According to BEEF-vdW, rhombohedral Ga3 Mg2 Os1 in R-3m has a calculated band gap of 0.00 eV.
At the r2SCAN meta-GGA level, monoclinic Au2 Pd1 in C2/m ([010] axis strained uniaxially by -2.4%) (remark: doubtful) shows an energy relative to the unstrained cell of 1.758 meV/atom.
At the r2SCAN meta-GGA level, pyrolusite (MnO2) (under biaxial strain of +1.5% in the (001) plane) shows a largest spin moment on one atom of 2.406 μB, an energy relative to the unstrained cell of 5.858 meV/atom and a mean in-plane stress, positive in tension of 6.676 GPa. Experiment gives unstrained MnO2 (rutile, P42/mnm) an ordered moment of 2.34 μB (for Mn, neutron scattering).
According to DFT-LDA, tetragonal Ge2 Ni1 Pd2 Pt1 in P-4m2 (lattice parameters set to Pd2CoNiGe2 values) has a density of states within about 0.2 eV of the Fermi level of 0.171 states/eV per atom.
At the PET-OMat-S (machine-learned potential) level, monoclinic Ag1 Co1 Ni1 Sb4 in C2/m (under biaxial strain of +1% in the (010) plane) shows a volume of 21.1 Å³ per atom.
At the DFT (PBEsol) level, tetragonal Co3 Mn4 Ni1 in I4/mmm shows a shear modulus (Hill average) of 106.7 GPa, a Young's modulus (Hill average) of 272.7 GPa, an elastic constant C11 of 361.8 GPa, an elastic constant C12 of 104.1 GPa, an elastic constant C13 of 150.9 GPa and an elastic constant C33 of 311.6 GPa.
According to HSE06 hybrid DFT, NiIr7 in I4/mmm has a volume of 13.6 Å³ per atom.
At the DFT (PBEsol) level, orthorhombic Ag1 Al1 Te2 in Amm2 (remark: doubtful: it relaxed to a cell whose proportions differ from the given one's by over 8%) shows an energy of formation of -0.20 eV per atom.
At the MS-PBEl level, orthorhombic B4 Mn2 Ti1 in Immm shows a density of states within about 0.2 eV of the Fermi level of 0.286 states/eV per atom, a spin polarisation near the Fermi level of 1.99 % and a largest spin moment on one atom of 2.320 μB.
At the vdW-DF2 level, monoclinic As4 Bi1 Sb3 Te4 in Cm shows an energy of formation of 0.00 eV per atom.
According to DFT (PBEsol), tetragonal C4 N4 Ni1 Zn1 in P4_2/mcm has a volume of 17.7 Å³ per atom.
According to optB88-vdW, tetragonal Ag1 F1 Ge1 Se1 in P4/nmm has a hole mass (harmonic mean over directions) of 0.446 m_e.
At the HSE06 hybrid DFT level, Lu2O3 in Cmcm (-3% biaxial strain in the (010) plane, other dimensions held) shows a calculated smallest direct gap of 4.144 eV and a median energy of the optical transitions of 11.34 eV. In experiments on unstrained Lu2O3 (cubic, Ia-3), the band gap is 5.8 eV.
According to DFT (PBEsol), tetragonal Mn3 O4 Sr1 in P4/mmm has a density of states within about 0.2 eV of the Fermi level of 0.430 states/eV per atom and a largest spin moment on one atom of 3.242 μB.
According to DFT (PBEsol), tetragonal Al2 Se3 in I4_1md has a mean electron mass of 0.31 electron masses.
At the BEEF-vdW level, tetragonal Co1 Cu1 In1 in I4mm (at p = 12 GPa) shows a volume of 13.5 Å³ per atom.